DFT results

1. (11-20) rhombohedral InBP2 surface (R3m), 5.4 Å thick: GGA-PBEsol calculated band gap 0.20 eV
2. (001) orthorhombic CdAs surface (Pbca), 8.2 Å thick: LDA ionization energy 4.74 eV
3. SrCa3Sc2Ru2O12 (R3): GGA-PBE (remark: doubtful: the gap is so narrow that the bands may be crossed or inverted) calculated band gap 0.13 eV
4. LiSr3SbO6 (R-3c), neutral Li-on-Sr antisite, 44-atom cell, from the pure elements: r²SCAN (remark: doubtful: it includes the strain energy of another functional's geometry) defect formation energy 4.94 eV
5. (111) cubic metallic silver surface (Fm-3m), 7.0 Å thick: GGA-PBE (remark: doubtful: it includes the strain energy of another functional's geometry) surface energy 0.70 J/m2; vs measured: Ag (Fm-3m): mean surface energy 1.1 J/m² (solid-vapour, at the melting point)
6. monoclinic BiSb3Te6 (Cm), chlorine substituting for tellurium (Cl(Te)) (site 4 of 6), 1 in every 18 substituted: r2SCAN+D3(BJ) calculated widest gap near the Fermi level 0.310 eV, calculated gap between filled and empty levels 0.000 eV; vs measured: undoped BiSb3Te6 (alloy, R-3m): band gap 0.17 eV (FTIR absorption edge)
7. (100) tetragonal BaCdPF surface (P4/nmm), 8.7 Å thick: MACE-MPA-0 (machine-learned potential) surface energy 0.60 J/m2
8. (100) tetragonal lanthanum silver oxysulfide surface (P4/nmm), 12.3 Å thick: PBE+D3(BJ) ionization energy 4.03 eV
9. InP, (110) film, about 8 Å thick: GGA-PBEsol density of states within about 0.2 eV of the Fermi level 0.342 states/eV per atom
10. antiperovskite Ca3SnO (Pm-3m): GGA-PBE calculated band gap 0.00 eV
11. (110) tetragonal ZrTi2N3 surface (I4/mmm), 8.7 Å thick: GGA-PBE (remark: doubtful: it includes the strain energy of another functional's geometry) surface energy 1.30 J/m2
12. AgLi5AlSn (R3m), neutral Li vacancy (next to 3 Ag, 3 Al, 7 Li and 1 Sn), 32-atom cell: PW91 density of states within about 0.4 eV of the Fermi level 0.336 states/eV per atom
13. rhombohedral SnGe5Si2 (R3m), neutral germanium vacancy (V(Ge)) (site 2 of 5), 32-atom supercell: GGA-PBE density of states within about 0.4 eV of the Fermi level 0.186 states/eV per atom
14. (11-20) CuPt-ordered InGaSb2 surface, 6.7 Å thick: PET-OMat-S+D3(BJ) (machine-learned potential) surface energy 0.58 J/m2
15. orthorhombic copper indium disulfide (Ama2): GGA-PBE (remark: doubtful: it includes the strain energy of another functional's geometry) energy of formation -0.46 eV/atom; vs measured: CuInS2 (I-42d): formation enthalpy -221.7 kJ/mol, or -0.5744 eV/atom
16. trigonal Ti3Mo3Al2C4 (P3m1), tungsten substituting for molybdenum (W(Mo)) (site 3 of 3), 1 in every 12 substituted: LDA density of states within about 0.4 eV of the Fermi level 0.423 states/eV per atom